Computed values

AgIn (#187) by PBE => DOS within ~0.2 eV of EF 0.309 states/eV per atom, mean Fermi velocity ⟨vF⟩ 11.09 10⁵ m/s
half-Heusler ZrPdSn by MACE-MPA-0+D3(BJ) (machine-learned potential) => V/N 21 Å³/atom [measured: volume = 21.05 Å³/atom (diffraction)]
ordered Si0.5Ge0.25Sn0.25 (#160), uniaxial strain ∥ [11-20]: -1.5%, transverse dimensions constant by PBE => mean nearest-neighbour distance 2.461 angstrom, shortest Ge–X distance (X in the first shell) 2.407 angstrom, longest Ge–X distance (X = first-shell neighbor) 2.582 angstrom
FePI (#31) by PBEsol => G_VRH 68.29 GPa, Hill Young's modulus EH 167.9 GPa, Poisson's ratio (Voigt–Reuss–Hill average) 0.229, aggregate compressional wave velocity VP 5.389 km s⁻¹, polycrystalline transverse sound velocity 3.193 km s⁻¹
KBiHf2O6 (Amm2), at 15 GPa by MACE-MPA-0 (machine-learned potential) => V/N 13 Å³/atom
Sb2AlP3 (#164) by LDA => formation enthalpy 0.0 eV atom⁻¹
GeCo (#221), spin-unpolarized by PBE => energy relative to the ferromagnetically initialized state 65.64 meV per Co atom
BN (F-43m), at 3 GPa by MS2 => mh* (harmonic average over directions) 0.522 m_e
CdZn2Se3 (P3m1), +1.5% uniaxial strain along [11-20], other dimensions held by PBE => softest optical mode frequency at q = 0 (negative if unstable) 25.95 cm⁻¹
rhombohedral bismuth ferrite, uniaxial [0001] strain of +1.6% by HSE06 (remark: not the ground state) => magnetic moment per atom 1.0 μB/atom [measured: BiFeO3 (perovskite): saturation moment per atom = 0.01 μB (in a saturating field, 5 K, weak ferromagnetism of canted antiferromagnet, epitaxial film, SQUID magnetometry)]
Bi2RuFeO6 (R3) by PBE => unit cell dimension a 5.665 angstrom, lattice constant c 13.85 angstrom, theoretical density 8.682 g/cm³, mean nearest-neighbour distance 2.088 angstrom, shortest Fe–X distance (X in the first shell) 1.986 angstrom, longest Fe–X distance (X = first-shell neighbor) 2.185 angstrom
ScTaGa2 (#31) by PET-OMat-S (machine-learned potential) => G_VRH 58.55 GPa, Hill Young's modulus EH 150.0 GPa, highest zone-center phonon frequency of the computed cell 264.1 cm⁻¹, Poisson's ratio (Voigt–Reuss–Hill average) 0.281, aggregate compressional wave velocity VP 4.792 km s⁻¹, polycrystalline transverse sound velocity 2.643 km s⁻¹
NaCu3O2 (R-3m) by PBE => electron effective mass m* 2.28 m_e
AlB2-type zirconium diboride, -1.2% (0001) biaxial strain by rSCAN => V/N 10 Å³/atom [measured: unstrained ZrB2 (P6/mmm): volume = 10.18 Å³/atom (diffraction)]
Ru9Rh (#187), -3% (0001) biaxial strain by PBEsol => computed bandgap 0.0 eV
ZnSnO2 (#99) by LDA => formation enthalpy -1.2 eV atom⁻¹
Cs2LiCr3F12 (#166) by r²SCAN => maximum spin magnetic moment on a single atom 2.860 μB
HfTiNb2N4 (#10), -0.75% (001) biaxial strain by PET-MAD-S 1.6 (machine-learned potential) => strain energy Es 1.078 meV atom⁻¹, average in-plane stress (σxx + σyy)/2 (tensile > 0) -2.207 GPa
PbLa3As3S (P-6m2) by MACE-MPA-0 (machine-learned potential) => softest optical mode frequency at q = 0 (negative if unstable) -26.44 cm⁻¹
Ti2BiAlO6 (P4/mmm), at 10 GPa by r²SCAN => V/N 11 Å³/atom
Sr2Mn2O5 (#123), initial structure: P4/mmm by SCAN (remark: not the ground state; doubtful: it includes the strain energy of another functional's geometry) => formation enthalpy -2.6 eV atom⁻¹
boron antimonide (#187) by rev-vdW-DF2 => elastic tensor component C44 5.15 GPa
MoWCr2N2 (#99) by PET-OMat-S (machine-learned potential) => V/N 11 Å³/atom
MnPtTe2 (#51), uniaxial [100] strain of +1% by PBEsol => DOS within ~0.2 eV of EF 0.683 states/eV per atom, spin polarization near EF -18.57 %, maximum spin magnetic moment on a single atom 3.182 μB, strain energy Es 0.562 meV atom⁻¹, uniaxial stress (tension positive) 1.038 GPa
aluminum antimonide (#216) by HSE06 => computed bandgap 1.7 eV [measured: band gap = 1.6 eV]
Sb3N5 (#63) by PET-OMat-S (machine-learned potential) => V/N 14 Å³/atom
wurtzite gallium nitride (#186), uniaxial [0001] strain of -1% by PBEsol => softest optical mode frequency at q = 0 (negative if unstable) 138.4 cm⁻¹, mean high-frequency relative permittivity 5.792, long-wavelength index of refraction (isotropic average) 2.407 [measured: unstrained GaN (P63mc): electronic permittivity = 5.47 (from refractive index squared), refractive index = 2.6 (at 400 nm)]
cesium hexafluoroarsenate (#148) by r²SCAN => electron effective mass m* 0.87 m_e
Ti2NBr (#187), -1% (0001) biaxial strain by PBE => DOS within ~0.2 eV of EF 0.635 states/eV per atom, mean Fermi velocity ⟨vF⟩ 2.822 10⁵ m/s, strain energy Es 2.945 meV atom⁻¹, average in-plane stress (σxx + σyy)/2 (tensile > 0) -3.447 GPa
SrCaO2 (Pnma) by rigid-ion Morse (force field) => bulk modulus 81 GPa
PdAu7 (Cmmm), -3% uniaxial strain along [100] by PBEsol => unit cell dimension a 5.607 angstrom, unit-cell edge length b 16.45 angstrom, lattice constant c 2.919 angstrom, theoretical density 18.32 g/cm³, mean nearest-neighbour distance 2.787 angstrom, shortest Au–X distance (X in the first shell) 2.771 angstrom
palladium ditelluride (#164), at 2 GPa by r²SCAN => relative volume variation -3.476 %